We ran DFT-PBE on cesium chlorostannate (space group P-3m1, no. 164) and found that its mass density is 3.18 g cm⁻³, its E_compound − E_competing phases is 26 meV atom⁻¹ and its atomisation energy per atom is 3.01 eV per atom.
When Li2V5O12 (space group P1, no. 1) is calculated with r2SCAN+U, the magnetic moment per atom is 0.0 μB per atom.
When K3NaF4 (space group Pm-3m, no. 221) is calculated with DFT-HSE06, the volume per atom is 18 Å³/atom.
We ran DFT-r2SCAN on SrRhF7 (space group P-1) and found that its volume per atom is 15 Å³/atom.
We ran r2SCAN+rVV10 on TaI4Br (space group P-1) and found that its ΔE_f is -0.6 eV per atom.
We ran DFT-r2SCAN on half-Heusler MnIrSn and found that its magnetic moment per atom is 0.0 μB per atom.
When RbSi3As3 (space group C2/m, no. 12) (spin-unpolarized) is calculated with DFT-r2SCAN, the calculated energy band gap is 1.5 eV.
When Ti4B5O (space group Cmcm, no. 63) is calculated with DFT-r2SCAN, the mass density is 4.77 g cm⁻³, the E_compound − E_competing phases is 12 meV atom⁻¹, the atomisation energy per atom is 6.66 eV per atom and the density of states at the Fermi energy is 0.22 per eV per atom.
We ran G0W0 from r2SCAN, before the exciton on dilithium tetrafluoroberyllate (space group R-3, no. 148) and found that its calculated G0W0 band gap without excitonic effects is 13.29 eV.
We ran optB88-vdW on TlHgS2 (space group I222, no. 23) and found that its mass density is 6.93 g cm⁻³. As measured, TlHgS2 (phase not stated) has a density of 6.34 g/cm³ (X-ray density).
When YMgOs4B4 (space group F222) (no spin) is calculated with DFT-r2SCAN, the ΔE_f is -0.3 eV per atom.
We ran r2SCAN+rVV10 on PbTa(BF4)F6 (space group P1, no. 1) and found that its magnetic moment per atom is 0.0 μB per atom.
When V3CAs (space group Cmcm, no. 63) is calculated with r2SCAN+rVV10, the volume per atom is 12 Å³/atom. Experimentally, it has a volume of 12.21 Å³/atom (diffraction).
When TlNbWO6 (space group Ima2, no. 46) is calculated with DFT-HSE06, the volume per atom is 16 Å³/atom.
When Li2FeO4 (space group I-42d) is calculated with DFT-PBE, the ΔE_f is -1.5 eV per atom.
We ran r2SCANh on Ba2CaTeO6 (space group Fm-3m) and found that its ΔE_f is -2.6 eV per atom.
We ran DFT-r2SCAN on SrLu3Ni2Ge6 (space group P6/mmm, no. 191) and found that its volume per atom is 20 Å³/atom.
When CaMn(CO3)2 (space group R-3) is calculated with r2SCAN+U, the magnetic moment per atom is 0.0 μB per atom.
We ran DFT-r2SCAN on sodium orthophosphate (space group Pmn2_1, no. 31) and found that its optical dielectric constant calculated with r2SCAN is 2.17.
When Hf5CuSn3 (space group P6_3/mcm, no. 193) is calculated with DFT-r2SCAN, the magnetic moment per atom is 0.0 μB per atom.
We ran r2SCAN+U on Ag2TiF7 (space group P2_1, no. 4) and found that its ΔE_f is -2.5 eV per atom.
When CoThTe3 (space group Cmcm, no. 63) is calculated with DFT-r2SCAN, the magnetic moment per atom is 0.2 μB per atom.
When beryllium telluride (space group R3m, no. 160) is calculated with DFT-r2SCAN, the mass density is 5.01 g cm⁻³, the E_compound − E_competing phases is -461 meV atom⁻¹ and the atomisation energy per atom is 3.50 eV per atom. Experiment gives BeTe (F-43m) a cohesive energy of 661 kJ/mol (heats of formation). Experiment gives BeTe (zincblende, F-43m) a density of 5.09 g/cm³ (calculated (X-ray) density).
We ran DFT-r2SCAN on Ca2Mn3O8 (space group C2/m) and found that its ΔE_f is -2.5 eV per atom.
We ran DFT-r2SCAN on BiSi2BO4(BO3)2 (space group C2, no. 5) and found that its mass density is 3.73 g cm⁻³, its E_compound − E_competing phases is 107 meV atom⁻¹ and its atomisation energy per atom is 6.13 eV per atom.
When paratellurite (tellurium(IV) oxide) is calculated with diffusion Monte Carlo on cohesion (with LDA's fixed nodes, against r2SCAN), the diffusion Monte Carlo correction to the cohesive energy is -0.23 eV per atom.
We ran DFT-r2SCAN on Mg2Ni3P (space group R-3m, no. 166) and found that its mass density is 5.61 g cm⁻³, its E_compound − E_competing phases is -44 meV atom⁻¹, its atomisation energy per atom is 3.94 eV per atom and its density of states at the Fermi energy is 0.53 per eV per atom.
When pentaniobium trisilicide (space group P6_3/mcm, no. 193) is calculated with DFT-r2SCAN, the magnetic moment per atom is 0.0 μB per atom.
We ran r2SCAN+rVV10 on LiMnSb (space group P4/nmm, no. 129) and found that its mass density is 4.58 g cm⁻³ and its atomisation energy per atom is 3.10 eV per atom.
When LiLa2AuO6 (space group P2_1/c, no. 14) is calculated with DFT-r2SCAN, the shear modulus G is 53 GPa and the modulus of elasticity is 136 GPa.
We ran DFT-r2SCAN on YFeC (space group P4_2/mmc, no. 131) and found that its volume per atom is 16 Å³/atom.
When CsSrBi (space group P4/nmm, no. 129) is calculated with r2SCAN+rVV10, the bulk modulus B is 16 GPa.